Calculated properties

Calculations on cubic silicon nitride with PBEsol yield a heat of formation of -1.14 eV atom⁻¹. As measured, it has a formation enthalpy of -776 kJ/mol (powder, oxide melt drop solution calorimetry).
With r2SCAN, we obtain for neutral magnesium on the strontium site (MgSr) in Sr2MgGa3Sn4 in P-4m2 (30-atom supercell, referenced to the pure elements) (remark: doubtful) a ΔEf of 2.55 eV.
With LDA, we obtain for Na2AlBS4 in C2 a calculated energy gap of 3.53 eV.
Calculations on the (0001) hcp barium surface (14.2 Å thick) with HSE06 yield a mean density of states in a window of roughly ±0.2 eV centred on EF of 1.494 states/eV per atom.
With r2SCAN, we obtain for the (010) MnFeGe surface in Pmmn (5.7 Å thick) an average nearest-neighbour interatomic distance of 2.490 Å, a slab thickness between the outermost nuclei of 4.115 Å and a minimum atomic pair distance r_min of 2.441 Å.
With TASK, we obtain for the (010) CuSbSe surface in Pnma (6.1 Å thick) an ionisation energy of 4.77 eV.
With r2SCAN+SOC, we obtain for a neutral rhodium-site vacancy (VRh) in RhHg2 in P4/mmm (24 atoms per supercell) a mean density of states in a window of roughly ±0.4 eV centred on EF of 0.388 states/eV per atom.
With PET-OMat-S (machine-learned potential), we obtain for neutral tellurium on the copper site (TeCu) in CuCo2Te4 in I41/amd (28-atom supercell, referenced to the pure elements) a ΔEf of 1.98 eV.
With SOGGA, we obtain for niobium replacing mercury (NbHg) in stannite Cu2HgGeS4 (1 of 5 replaced) (remark: doubtful: it includes the strain energy of another functional's geometry) a substitutional energy of 0.32 eV.
Calculations on CaTiPbO5 in P-1 with PBEsol yield a V/N of 12.8 A^3/atom.
Calculations on the (010) surface of Ti2VSi3 in Amm2 (5.6 Å film) with HSE06 yield an E_vac − EF of 4.54 eV.
Calculations on the (111) Co3Ni surface in Pm-3m (4.0 Å thick) with LDA yield a mean density of states in a window of roughly ±0.2 eV centred on EF of 1.189 states/eV per atom, a near-EF spin polarization of -73.07 % and a maximum local spin moment of 1.640 μ_B.
With PBEsol, we obtain for LiSnAs in R-3m a calculated energy gap between occupied and unoccupied states of 0.000 eV.
With LDA, we obtain for arsenic replacing sulfur (AsS) (site 1 of 5) in ordered Pb2SnS2.5Se0.5 in Pm (1 of 20 replaced) a calculated energy gap between occupied and unoccupied states of 0.000 eV.
Calculations on the (001) Sc3Se surface in Cmcm (8.5 Å thick) with PBEsol yield a mean density of states in a window of roughly ±0.2 eV centred on EF of 1.255 states/eV per atom.
Calculations on Mg2VI6 in C2/m with MACE-MPA-0+D3(BJ) (machine-learned potential) yield a Hill shear modulus of 10.23 GPa, a Hill-averaged Young's modulus of 24.62 GPa and a ν (Hill average) of 0.204.
With PBEsol, we obtain for the (110) surface of PrGeSi in Imma (4.3 Å film) (remark: doubtful) an average nearest-neighbour interatomic distance of 2.614 Å, a slab thickness between the outermost nuclei of 2.970 Å and a minimum atomic pair distance r_min of 2.366 Å.
Calculations on a neutral oxygen-site vacancy (VO) (site 1 of 7) in cadmium pyrophosphate in P-1 (44-atom supercell, referenced to the pure elements) with r2SCAN yield a ΔEf of 4.29 eV.
With rVV10, we obtain for HfZrTiS6 in Cm a V/N of 21.9 A^3/atom.
With HSE06, we obtain for phosphorus replacing antimony (PSb) (site 2 of 4) in Sb4Te3 in R-3m (1 of 32 replaced) (remark: doubtful: it includes the strain energy of another functional's geometry) a substitutional energy of 0.91 eV.
With r2SCAN, we obtain for SrRh6Sn3As in P-6m2 a mean density of states in a window of roughly ±0.4 eV centred on EF of 0.432 states/eV per atom.
With HISS, we obtain for neutral gallium on the scandium site (GaSc) in Sc3PtGa5 in P-62m (27 atoms per supercell) a mean density of states in a window of roughly ±0.4 eV centred on EF of 0.191 states/eV per atom.
With WC, we obtain for the (001) scandium monosilicide surface in Pnma (7.9 Å thick) (remark: doubtful: it includes the strain energy of another functional's geometry) a specific surface energy of 1.94 J/m^2.
Calculations on the (100) LaPdGeN surface in P4/nmm (3.9 Å thick) with vdW-DF-cx (remark: doubtful: it includes the strain energy of another functional's geometry) yield a specific surface energy of 1.20 J/m^2.
With TASK, we obtain for Cs2GeP2 in Ibam a calculated largest gap near EF of 2.130 eV and a calculated energy gap between occupied and unoccupied states of 2.130 eV.
Calculations on a neutral C-on-N antisite in Al4CN2O in I-42m (40-atom cell) with DD-RSH-CAM (remark: doubtful) yield a calculated largest gap near EF of 1.962 eV.
With PET-OMat-S (machine-learned potential), we obtain for N substituting for Si (site 2 of 2) in ZrTiPt2Si2 in P-4m2 (1 in 8) a substitutional energy of 3.53 eV.
Calculations on Ta5Mo3 in P4/mmm with MACE-MPA-0 (machine-learned potential) yield a Hill shear modulus of 71.87 GPa, a Hill-averaged Young's modulus of 196.8 GPa, an elastic stiffness c11 of 417.1 GPa, an elastic stiffness c12 of 167.1 GPa, an elastic stiffness c13 of 168.7 GPa and an elastic stiffness c33 of 418.6 GPa.
With WC, we obtain for palladium replacing nickel (PdNi) in UNi2P2 in I4/mmm (1 of 10 replaced) a mean density of states in a window of roughly ±0.4 eV centred on EF of 1.316 states/eV per atom, a near-EF spin polarization of 40.08 %, a total magnetization of the cell of 7.842 μ_B and a maximum local spin moment of 1.386 μ_B.
Calculations on ordered Mg0.5Cd0.5S in Cm with HSE06 yield a calculated energy gap of 3.14 eV.
Calculations on cadmium replacing scandium (CdSc) in ordered Sc0.25In0.5Al0.25N in Amm2 (1 of 4 replaced) with r2SCAN yield a total magnetization of the cell of 1 μ_B and a maximum local spin moment of 0.244 μ_B.
Calculations on neutral interstitial nitrogen (N_i) in Y4PdGa12 in Im-3m (34 atoms per supercell) with optPBE-vdW yield a mean density of states in a window of roughly ±0.4 eV centred on EF of 0.288 states/eV per atom.